Computed values

Within r2SCAN+rVV10, Cu3SnO5 (space group P1, No. 1) is found to have a formation energy of -1.09 eV per atom.
Cu2TiO3(SeO3) (space group Pbcm, No. 57) was studied in r2SCAN+rVV10, where its formation energy equals -1.54 eV per atom.
Ba4Mn2Hf2O11 (space group P4_2/mmc, No. 131) was studied in r2SCAN, where its formation energy equals -3.09 eV per atom.
Ba2NiPdO5 (space group P1) was studied in r2SCAN+U, where its formation energy equals -1.85 eV per atom.
Within r2SCAN+rVV10, BiSi2Se6 (space group P21/c) is found to have a formation energy of -0.42 eV per atom.
Gd3Ni2Pb (space group Pnma) was studied in r2SCAN, where its formation energy equals -0.34 eV per atom.
Within r2SCAN, ZnInGeN3 (space group P3m1, No. 156) is found to have a formation energy of 0.00 eV per atom.
Within r2SCAN, WMnB (space group Pnma, No. 62) is found to have a formation energy of -0.35 eV per atom.
Within r2SCAN, YFeScCrN4 (space group Cm, No. 8) is found to have a formation energy of -1.24 eV per atom.
GeRu2O7 (space group C2/c, No. 15) was studied in r2SCAN+rVV10, where its formation energy equals -1.31 eV per atom.
MnCo2Ga4 (space group P4/mmm) was studied in r2SCAN, where its formation energy equals -0.19 eV per atom.
Ni2Pd6B (space group Pmmm) was studied in PBEsol, where its formation energy equals -0.10 eV per atom.
Within r2SCAN+U, AlVSiBO6 (space group C2, No. 5) is found to have a formation energy of -2.84 eV per atom.
Within r2SCAN, AgTiF6 (space group P-1, No. 2) is found to have a formation energy of -2.77 eV per atom.
MgAg4Bi2 (space group P4_2/mnm, No. 136) was studied in r2SCAN+rVV10, where its formation energy equals 0.07 eV per atom.
Mn3GaN (space group Cmcm) was studied in r2SCAN, where its formation energy equals -0.41 eV per atom.
Within r2SCAN, LaTbMgGa (space group F-43m, No. 216) is found to have a formation energy of -0.37 eV per atom.
La3Os3O11 (space group Pn-3) was studied in r2SCAN, where its formation energy equals -2.33 eV per atom.
TaB6 (space group P6_3/mmc, No. 194) was studied in r2SCAN, where its formation energy equals 0.03 eV per atom.
Fe2Si (space group P-3m1, No. 164) was studied in r2SCAN, where its formation energy equals -0.21 eV per atom. In the lab, Fe2Si (phase not stated) shows a formation enthalpy of -77.9 kJ/mol.
Within r2SCAN, LiTiFeGa (space group F-43m, No. 216) is found to have a formation energy of -0.19 eV per atom.
Within r2SCAN, CoPtSi (space group Pnma, No. 62) is found to have a formation energy of -0.47 eV per atom.
SrAgAuGe (space group Amm2, No. 38) was studied in r2SCAN, where its formation energy equals -0.51 eV per atom.
RbPO3 (space group Cmcm) was studied in r2SCAN, where its formation energy equals -2.38 eV per atom. Experiment gives RbPO3 (P21/c) a formation enthalpy of -1237 kJ/mol (298.15 K, National Bureau of Standards evaluation of decomposition pressures).